With MACE-MPA-0 (machine-learned potential), we obtain for Zn3SiO5 (space group #129) a GH of 51.89 GPa, an E_VRH of 139.3 GPa, a C11 of 215.6 GPa, a C12 of 101.7 GPa, a C13 of 115.5 GPa and a C33 of 234.2 GPa. Calculations on SrCaSbI (space group Pmmm) with PET-OMAD-S (machine-learned potential) yield a GH of 18.43 GPa, an E_VRH of 46.46 GPa, a Hill-averaged Poisson ratio of 0.261, an isotropic aggregate VP of 3.546 km/s, a shear sound speed (polycrystalline) of 2.018 km/s and a Debye temperature from elastic wave velocities of 205.1 K. With MACE-MPA-0 (machine-learned potential), we obtain for SnTi2CaO6 (space group #123) a GH of 92.79 GPa, an E_VRH of 238.3 GPa, a C11 of 318.8 GPa, a C12 of 113.7 GPa, a C13 of 114.8 GPa and a C33 of 333.3 GPa. Calculations on Fe2ZnSe4 (space group #227) with MACE-MPA-0 (machine-learned potential) yield a GH of 30.25 GPa, an E_VRH of 77.58 GPa, a C11 of 90.81 GPa, a C12 of 43.79 GPa, a C44 of 35.80 GPa and a Hill-averaged Poisson ratio of 0.282. Calculations on face-centered cubic metallic lithium with PET-OMat-S (machine-learned potential) yield a GH of 6.27 GPa, an E_VRH of 16.54 GPa, a ΔE vs. BCC of -1.23 meV/atom and a Hill-averaged Poisson ratio of 0.320. Experiment gives Li (Im-3m) a Young's modulus of 10.7 GPa (298 K, Hill average of elastic constants measured by nanoindentation). Experiment gives Li (phase not stated) a Poisson's ratio of 0.359 (83 K). Experiment gives Li (β (bcc, A2), Im-3m) a shear modulus of 4.2 GPa. Calculations on Al2MgS2Se2 (space group #166) with MACE-MPA-0+D3(BJ) (machine-learned potential) yield a GH of 24.66 GPa, an E_VRH of 63.83 GPa, a C11 of 96.36 GPa, a C12 of 37.60 GPa, a C13 of 24.61 GPa and a C33 of 98.97 GPa. With rigid-ion Morse (force field), we obtain for Mg3ZnO4 (space group R-3m) a GH of 103.6 GPa, an E_VRH of 259.2 GPa and a total energy with respect to the C2/m structure of -0.18 meV/atom. Calculations on Mg6AuPd (space group P4/mmm) with EAM (force field) yield a GH of 22.29 GPa, an E_VRH of 58.99 GPa, a C11 of 69.88 GPa, a C12 of 48.46 GPa, a C13 of 48.48 GPa and a C33 of 69.50 GPa. Calculations on ZrGeSi4N8 (space group I-4) with GFN1-xTB (tight binding) yield a GH of 51.56 GPa, an E_VRH of 141.1 GPa, a C11 of 231.4 GPa, a C12 of 174.2 GPa and a C13 of 151.8 GPa. Calculations on ordered PbSe0.5Te0.5 (space group #166) with PBEsol yield a GH of 28.42 GPa, an E_VRH of 71.46 GPa, a C11 of 85.66 GPa, a C12 of 23.84 GPa and a C13 of 38.20 GPa. Calculations on Al2GaScN4 (space group #6) with MACE-MPA-0 (machine-learned potential) yield a GH of 76.53 GPa, an E_VRH of 197.8 GPa, a Hill-averaged Poisson ratio of 0.292, an isotropic aggregate VP of 8.128 km/s, a shear sound speed (polycrystalline) of 4.406 km/s and a Debye temperature from elastic wave velocities of 642.4 K. Calculations on PbSb2S2Te2 (space group R-3m) with LDA yield a GH of 28.80 GPa, an E_VRH of 72.42 GPa, a C11 of 99.07 GPa, a C12 of 27.13 GPa, a C13 of 34.88 GPa and a C33 of 63.11 GPa.